Ta2Mo2C3 (C2/m) by OFR2 -> density of states within about 0.2 eV of the Fermi level 0.414 states/eV per atom
enargite-type copper selenophosphate by HSE06 hybrid DFT (remark: doubtful: the result may owe much to the strain of another method's geometry) -> calculated widest gap near the Fermi level 1.084 eV, calculated gap between filled and empty levels 1.084 eV [expt.: band gap = 1.35 eV (optical band gap)]
ordered In0.6Ga0.4Te(1 1 0) slab (I4/mmm), t_film = 12.1 Å by v2-sregTM -> work function 4.5 eV
Ba5Sr2Ca5 (C2/m), La at the Sr position, substituted fraction x = 1/6 by AM05 -> density of states within about 0.4 eV of the Fermi level 1.273 states/eV per atom
Y6In2CO (Fm-3m), neutral O self-interstitial, supercell size: 30 atoms, reference: pure elements by r2SCAN meta-GGA -> defect formation energy -4.1 eV
Sr3SiO(1 0 0) slab (Pnma), t_film = 14.1 Å by SevenNet-l3i5+D3(BJ) (machine-learned potential) -> surface energy 0.6 J/m²
Co2Cu5(1 0 0) slab (C2/m), t_film = 8.2 Å by PET-OMat-S (machine-learned potential) -> surface energy 1.8 J/m²
SrCuO2 (Cmcm), (100) surface, 3.6 Å film by PBEsol+DMFT -> largest lasting moment of a d shell in the paramagnet 0.809 μB, largest instantaneous moment of a d shell 0.929 μB